According to HSE06, a (100)-oriented CsRb2MgBr5 surface [#71] (t_film = 10.5 Å) has an electron affinity of 1.56 eV.
At the r2SCAN+D3(BJ) level, a 2D slab of InGa3TeSe3 [#8] (2-layer) shows a calculated band gap of 1.33 eV.
According to HSE06, SrMnF6 [#166] has a calculated widest gap near the Fermi level of 5.372 eV, a calculated gap between filled and empty levels of 5.372 eV and a largest spin moment on one atom of 2.650 μB.
According to DSH, Rb2NaInF6 [#225] has a calculated widest gap near the Fermi level of 11.80 eV and a calculated gap between filled and empty levels of 11.80 eV.
At the PET-OMat-S (machine-learned potential) level, Ta8Nb3 [#12] shows a bulk modulus of 181 GPa.
At the HSE06 level, Cu_Hg in Hg2ZnS3 [#5] (1 out of 8) shows a calculated widest gap near the Fermi level of 1.074 eV, a calculated gap between filled and empty levels of 1.050 eV, a net spin moment of the cell of 1 μB and a largest spin moment on one atom of 0.468 μB.
According to r2SCAN, C_N in Sc3InN2 [#194] (1 out of 12) has a substitution energy of 2.53 eV.
According to N12, Zr_Ti (14-fold site) in Ti3SiC [#63] (1 out of 18) (remark: doubtful: it includes the strain energy of another functional's geometry) has a substitution energy of 0.26 eV.
According to r2SCAN+SOC, a neutral B interstitial in TaNbW4Mo2 [P-4m2] (32-atom cell) has a density of states within about 0.4 eV of the Fermi level of 0.419 states/eV per atom.
At the HSEsol level, Au_Ag (3-fold site) in Ag2BiO3 [#34] (1 out of 8) (remark: doubtful) shows a calculated widest gap near the Fermi level of 2.060 eV. In experiments on undoped Ag2BiO3 (orthorhombic Pnn2), the band gap is 1.25 eV (ceramic, spectroscopic ellipsometry).
At the r2SCAN level, La_Ba in BaSc2ZrO6 [#31] (1 out of 4) shows a lattice constant a of 7.932 Å, a lattice constant b of 5.806 Å, a lattice constant c of 5.570 Å, a mean distance from the doped site to its 8 nearest neighbours of 2.610 Å and a change in volume per atom of -0.849 %.
At the N12-SX level, a (110)-oriented MgCu2SiS2Se2 surface [#42] (t_film = 5.5 Å) shows an electron affinity of 3.73 eV.
At the r2SCAN level, Vac_Mo⁰ in TiNbMo2Al12 [#139] (32 atoms/cell) shows a density of states within about 0.4 eV of the Fermi level of 0.251 states/eV per atom.
At the HSE12s level, a (001)-oriented LaFeSi2 surface [#63] (t_film = 6.0 Å) (remark: doubtful) shows a work function of 3.46 eV.
At the HSE06 level, CdHgS2 [#26] shows a volume of 25.7 Å³/atom.
At the HSE06 level, N_O (3-fold site) in beta-CoSO4 (1 out of 32) (remark: not the ground state) shows a calculated gap between filled and empty levels of 2.102 eV, a net spin moment of the cell of 25 μB and a largest spin moment on one atom of 2.767 μB.
At the HSE06 level, In_Au (site 1 of 2) in Au3Ag [#139] (1 out of 24) shows a density of states within about 0.4 eV of the Fermi level of 0.238 states/eV per atom.
According to r2SCAN, Al_Ga⁰ (site 1 of 2) in Ga3AlN4 [#121] (32 atoms/cell) has a mean outward shift of the defect site's first shell of neighbours of -0.052 Å and a largest shift of a host atom of 0.053 Å.
According to r2SCAN, In4AsSb3 [P3m1] has a lattice constant a of 4.547 Å and a lattice constant c of 14.98 Å.
At the rMS-RPBEl level, a (100)-oriented YAu2Ga2 surface [#139] (t_film = 7.9 Å) shows a calculated band gap of 0.00 eV.
According to AM05, a (11-20)-oriented HfZrCN surface [#156] (t_film = 6.4 Å) has a work function of 2.67 eV.
According to optB88-vdW, a neutral As vacancy (site 1 of 6) in GaAl2As3 [Pm] (24-atom cell, from the pure elements) (remark: doubtful: it includes the strain energy of another functional's geometry) has a defect formation energy of 3.03 eV.
According to mBEEF, a (110)-oriented LiNi2Si surface [#225] (t_film = 3.9 Å) has a density of states within about 0.2 eV of the Fermi level of 0.336 states/eV per atom.
At the MVS level, stannite Cu2ZnSnS4 shows a calculated widest gap near the Fermi level of 0.814 eV and a calculated gap between filled and empty levels of 0.814 eV.